DFT results

When SiO2 (P41212) is measured, the C33 is 42.4 GPa (Brillouin scattering), the C44 is 67.2 GPa (Brillouin scattering), the Poisson's ratio is -0.169 (alpha cristobalite) and the Debye temperature is 475 K (cristobalite, low-temperature limit). When SiO2 (amorphous, fused quartz) is measured, the longitudinal speed of sound is 5970 m/s, or 5.97 km/s (ultrasound) and the transverse speed of sound is 3758 m/s (298 K). With GGA-PBEsol, we obtain for low cristobalite (SiO2) an elastic stiffness constant C33 of 45.88 GPa, an elastic stiffness constant C44 of 63.55 GPa, a Poisson's ratio (Voigt–Reuss–Hill average) of -0.029, a longitudinal sound speed in the polycrystalline material of 5.180 km/s, a shear sound speed (polycrystalline) of 3.715 km/s and a Debye temperature derived from elastic moduli of 512.6 K.

With PBE+D3, we obtain for Ca2AsCl [P3m1] an elastic stiffness constant C33 of 66.07 GPa and an elastic stiffness constant C44 of 1.24 GPa.